Simulation summary

PBE+D3 run on (110)-oriented zinc-blende InP surface, 10.3 Å thin film finished: ionization potential = 5.10 eV; vs lab value: ionisation energy 5.85 eV ((110) face, photoemission)